compound & space group & case & method & remark & result & experiment \\
\hline
Au$_2$In$_2$Sb & P$\bar{3}$m1 & - & PET-OMAD-S (machine-learned potential) & - & volume 23 Å³/atom & - \\
CaGeF6 & Fm-3m & at 4 GPa & r²SCANh & - & computed band gap 8.8 eV & - \\
BiNbO$_4$ & C2/c & - & r2SCAN meta-GGA & - & volume 13 Å³/atom & BiNbO4 (P-1): volume = 13.55 Å³/atom (diffraction) \\
Pb$_3$SnS$_4$ & Amm2 & (001)-plane biaxial strain: -0.8% & LDA (VWN) & - & computed smallest direct gap 0.767 eV & - \\
Ga5P2As2Sb & I-4m2 & - & r2SCAN meta-GGA & - & lattice constant a 4.015 Å; lattice constant c 28.32 Å; density 4.963 g/cm³; mean distance to the nearest neighbour 2.439 Å & - \\
HfTiGe$_4$ & Amm2 & - & r2SCAN meta-GGA & - & density of states within about 0.2 eV of the Fermi level 0.303 states/eV per atom & - \\
full-Heusler Co$_2$FeAl & - & under uniaxial strain of -1.5% in the [111] direction & EAM (force field) & - & lowest optical phonon at the zone centre (negative if imaginary) 193.3 cm⁻¹ & - \\
Al$_4$PBiSb$_2$ & P$\bar{4}$m2 & - & DFT (PBEsol) & - & lowest optical phonon at the zone centre (negative if imaginary) 40.22 cm⁻¹ & - \\
YZr2N3 & P-3m1 & - & RPA@r²SCAN & doubtful: it includes the strain energy of another functional's geometry & formation energy -1.9 eV/atom & - \\
LaCo$_2$SiAs & I4mm & - & mBEEF & - & computed band gap 0.0 eV & - \\
ZnHgSi$_2$O$_6$ & R3 & - & QSGW & - & computed band gap 4.7 eV & - \\
Sr$_2$AgO$_4$ & I4/mmm & - & DFT (PBEsol) & - & density of states within about 0.2 eV of the Fermi level 0.115 states/eV per atom; shear modulus (Hill average) 58.57 GPa; Young's modulus (Hill average) 150.3 GPa; elastic constant C11 222.7 GPa; elastic constant C12 48.16 GPa; elastic constant C13 63.76 GPa & - \\
Li$_2$TaNbO$_6$ & Imm2 & - & HSE06 hybrid DFT & - & computed smallest direct gap 4.098 eV & - \\
SrAl$_2$SiSn & P3m1 & - & PET-OMAD-S (machine-learned potential) & - & bulk modulus 47 GPa & - \\
Y$_2$S$_3$ & P$\bar{3}$m1 & - & DFT (PBEsol) & - & density 4.035 g/cm³; mean distance to the nearest neighbour 2.700 Å; lattice constant a 4.300 Å; lattice constant c 7.043 Å; mean distance from the S site to its first shell of neighbours 2.814 Å & Y2S3 (monoclinic, P21/m): density = 3.87 g/cm³ (theoretical density) \\
CrIrAu$_2$ & P4/mmm & - & PBEsol+SOC & - & net magnetic moment 0.8 μB/atom & - \\
VSe & P6$_3$/mmc & under uniaxial strain of +1% in the [0001] direction & HSE06 hybrid DFT & not the ground state & volume 20 Å³/atom & unstrained VSe (P63/mmc): volume = 16.59 Å³/atom (diffraction) \\
BeTe & P4$_2$/mnm & at a pressure of 4 GPa & GFN1-xTB (tight binding) & - & volume 22 Å³/atom & - \\
AgPtSb & F$\bar{4}$3m & - & DFT (PBEsol) & without LO-TO splitting & highest zone-center phonon frequency 160 cm-1 & - \\
MoCu & P2$_1$/m & cell parameters taken from MoAg & HSE12s+SOC & - & density of states within about 0.2 eV of the Fermi level 0.436 states/eV per atom & - \\
BaLuO$_6$Br & P312 & - & DFT-LDA & - & volume 15 Å³/atom & - \\
Ag$_2$H$_6$As$_2$IBr & Pm & - & r2SCAN meta-GGA & - & density 4.129 g/cm³; mean distance to the nearest neighbour 1.878 Å; lattice constant a 4.390 Å; lattice constant b 6.221 Å; lattice constant c 8.711 Å; β of the conventional cell 102.1 ° & - \\
CaMgAg$_4$ & F$\bar{4}$3m & - & r2SCAN meta-GGA & - & formation energy -0.2 eV/atom & - \\
BaTiIrGa & F$\bar{4}$3m & - & SevenNet-l3i5 (machine-learned potential) & without LO-TO splitting & highest zone-center phonon frequency 214 cm-1 & - \\
BeCu$_2$Cl$_4$ & I$\bar{4}$2m & at a pressure of 4 GPa & HSE03 & without LO-TO splitting & highest zone-center phonon frequency 572 cm-1 & - \\
BaSbAsO$_6$ & P312 & at a pressure of 4 GPa & DFT (PBEsol) & - & lowest optical phonon at the zone centre (negative if imaginary) 105.2 cm⁻¹ & - \\
ZrS & P4/nmm & - & r²SCAN-L & - & density of states within about 0.2 eV of the Fermi level 0.678 states/eV per atom; mean Fermi velocity 4.521 10⁵ m/s & - \\
Hg5S4Te & R3m & - & Stillinger-Weber (force field) & - & volume 27 Å³/atom & - \\
Ni3In & Pm-3m & -1% uniaxial strain along [110] & PBEsol+SOC & - & net magnetic moment 0.2 μB/atom & - \\
CsInSe$_2$ & I$\bar{4}$m2 & - & r2SCAN meta-GGA & - & mean electron effective mass 0.21 m_e & - \\
NiCuC4N4 & Cmcm & - & BEEF-vdW & doubtful: it relaxed to a cell whose proportions differ from the given one's by over 8% & computed band gap 0.4 eV & band gap = 2.7 eV (powder, diffuse reflectance edge) \\
YGe$_2$ & P6/mmm & - & DFT-LDA & without LO-TO splitting & highest zone-center phonon frequency 208 cm-1 & - \\